Computed values

Formula  Symmetry  System  Theory  Remark  Result  observed
rock-salt GaAs  Fm-3m  -  r²SCAN  -  cell volume per atom 18.9 Å^3/atom  GaAs (F-43m): volume 22.59 Å³/atom (diffraction)
rock-salt PbSe  Fm-3m  -  WC  -  longitudinal sound speed in the polycrystalline material 3.338 km/s; aggregate shear-wave velocity V_S 1.873 km/s; elastic Debye temperature θ_D 201.9 K  longitudinal speed of sound 3200 m/s (300 K, ultrasonic pulse-echo), transverse speed of sound 1750 m/s (300 K, ultrasonic pulse-echo), Debye temperature 138 K (200 K, calorimetric)
TlYS2  R-3m  (11-20) surface, 5.9 Å film  GGA-PBEsol  -  calculated VBM–CBM gap 0.84 eV  -
Ir  -  (001) film, about 10 Å thick, with Pt for the outermost Ir  GGA-PBE  -  E_vac − E_F 5.47 eV  -
H₄K₂NP  Pm  -  MACE-MPA-0+D3(BJ) (machine-learned potential)  -  cell volume per atom 16.5 Å^3/atom  -
Al4PAs2Sb  P-42m  Se substituting for P, 1 in 8  r2SCAN+D4  -  substitution energy E_sub 0.52 eV  -
MoSSe  P-6m2  Fe substituting for Mo (next to 6 Se), 1 in 8  rev-vdW-DF2  -  cell parameter a 3.227 Å; unit-cell parameter c 12.63 Å; average nearest-neighbor distance at the 6-coordinate dopant site 2.453 Å; ΔV/V (per-atom volumes) -0.699 %  -
As₃Ga₄P  R3m  neutral native gallium interstitial (Gaᵢ), 32-site supercell  LDA  -  calculated maximum gap around the Fermi energy 0.403 eV; calculated HOMO-LUMO gap 0.000 eV  As3Ga4P (alloy, F-43m): band gap 1.72 eV (film, photoluminescence)
Ni7Pt  Fm-3m  Al substituting for Ni (next to 12 Ni), 1 in 28  GGA-PBE  -  DOS within ~0.4 eV of E_F 1.474 states/eV per atom; spin polarization ratio near the Fermi energy -59.57 %; total magnetic moment per cell 16.46 Bohr magnetons; largest atomic spin magnetic moment 0.756 Bohr magnetons  -
Zr2S3O  Pmc21  -  r2SCAN+D3(BJ)-ATM  -  cell volume per atom 15.9 Å^3/atom  -
B1 MgSe(001) surface  -  13.6 Å thick layer  GLLB-SC  -  calculated VBM–CBM gap 4.18 eV  bulk MgSe (zinc blende, F-43m): band gap 4.05 eV (300 K)
Ge6STe5  P1  Ga substituting for Ge (site 1 of 6), 1 in 12  GGA-PBEsol  -  cell parameter a 4.139 Å; b 7.159 Å; unit-cell parameter c 10.84 Å; average nearest-neighbor distance at the 6-coordinate dopant site 2.938 Å; ΔV/V (per-atom volumes) -1.234 %  -
As₂Ta  C2/m  -  rSCAN  doubtful: it includes the strain energy of another functional's geometry  heat of formation -0.54 eV atom⁻¹  -
SSb₄Se₅  -  neutral sulfur-on-selenium antisite (S_Se) (site 1 of 3) in a sheet, relative to the pure elements, supercell of 20 atoms  GGA-PBEsol  -  formation energy -0.07 eV  -
AuBiCuSn(11-20) surface  P3m1  4.4 Å thick layer  GGA-PBE  -  DOS within ~0.2 eV of E_F 0.361 states/eV per atom  -
GeN₈Si₅  Pm  neutral silicon-site vacancy (V_Si) (site 2 of 5), 28-site supercell  GGA-PBE  doubtful: the moment doesn't fit the electron count, so bands are partly filled on this k-mesh  total magnetic moment per cell 1.735 Bohr magnetons; largest atomic spin magnetic moment 0.638 Bohr magnetons  -